{"compound": "Co1 Mn2 Sn3", "space_group": "Cmmm", "method": "r2SCAN", "volume [Å³/atom]": 19.3}
{"compound": "Cu1 I3 Te2 W3", "space_group": "P-1", "system": "NM calculation", "method": "r2SCAN+rVV10", "volume [Å³/atom]": 27.5}
{"compound": "Cs3 F6 La1", "space_group": "Fm-3m", "method": "r2SCAN", "volume [Å³/atom]": 26.8}
{"compound": "Ca4NiO5", "space_group": "R-3m", "method": "r2SCAN+U", "volume [Å³/atom]": 12.7}
{"compound": "K1 Li1 Mn2 O5", "space_group": "P1", "method": "r2SCAN+U", "volume [Å³/atom]": 12.4}
{"compound": "K1 Lu1 Se3 Zn1", "space_group": "Cmcm", "method": "r2SCAN+rVV10", "volume [Å³/atom]": 25.9}
{"compound": "Na1 Rb1 S1", "space_group": "P4/nmm", "method": "r2SCAN+rVV10", "volume [Å³/atom]": 27.2, "experiment": "volume = 27.78 Å³/atom (diffraction)"}
{"compound": "iron(II) perrhenate (FeRe2O8)", "space_group": "P2_1", "method": "r2SCAN+U", "volume [Å³/atom]": 17.1}
{"compound": "Pd2 Rb3 Sc3 Se10", "space_group": "Cm", "system": "NM calculation", "method": "r2SCAN+rVV10", "volume [Å³/atom]": 28.3}
{"compound": "Li1 N3 Sr1", "space_group": "C2/m", "method": "PBE", "volume [Å³/atom]": 13.4}
{"compound": "cubic BaFeO3", "space_group": "Pm-3m", "method": "r2SCAN+U+rVV10", "volume [Å³/atom]": 12.3, "experiment": "BaFeO3 (R3m): volume = 13.08 Å³/atom (293 K, diffraction)"}
{"compound": "B2 Nb1 Rh2", "space_group": "Cc", "method": "r2SCAN", "volume [Å³/atom]": 11.3}
{"compound": "Cr3 Mn1 O8 Zn2", "space_group": "C2", "method": "r2SCAN", "volume [Å³/atom]": 10.3}
{"compound": "Co1 Fe3 Mn2", "space_group": "P4/nmm", "method": "r2SCAN", "volume [Å³/atom]": 12.4}
{"compound": "As1 Mg4 Sb2 Tl1", "space_group": "P4/mmm", "method": "r2SCAN", "volume [Å³/atom]": 27.9}
{"compound": "K1 Pt3 Si1", "space_group": "P4mm", "method": "r2SCAN", "volume [Å³/atom]": 18.5}
{"compound": "BeMnCrS4", "space_group": "Pnma", "method": "r2SCAN", "volume [Å³/atom]": 16.8}
{"compound": "Bi2OSe2", "space_group": "P21/c", "method": "r2SCAN+rVV10", "volume [Å³/atom]": 23.5}
{"compound": "TlSe-type thallium indium disulfide", "method": "r2SCAN", "volume [Å³/atom]": 26.1, "experiment": "TlInS2 (P63/mmc): volume = 23.63 Å³/atom (diffraction)"}
{"compound": "B2 Ca1 Mn2", "space_group": "I4/mmm", "method": "r2SCAN", "volume [Å³/atom]": 13.9}
{"compound": "C3 Er2 Mo2", "space_group": "C2/m", "method": "r2SCAN", "volume [Å³/atom]": 14.4, "experiment": "volume = 14.35 Å³/atom (diffraction)"}
{"compound": "TaSbO3", "space_group": "P-1", "method": "r2SCAN+D4", "volume [Å³/atom]": 18.4}
{"compound": "Sr2InTaO6", "space_group": "P21/c", "method": "HSE06", "volume [Å³/atom]": 13.4, "experiment": "volume = 13.35 Å³/atom (diffraction)"}
{"compound": "Cu2 O4 Zn1", "space_group": "I4_1/amd", "method": "r2SCAN", "volume [Å³/atom]": 10.9}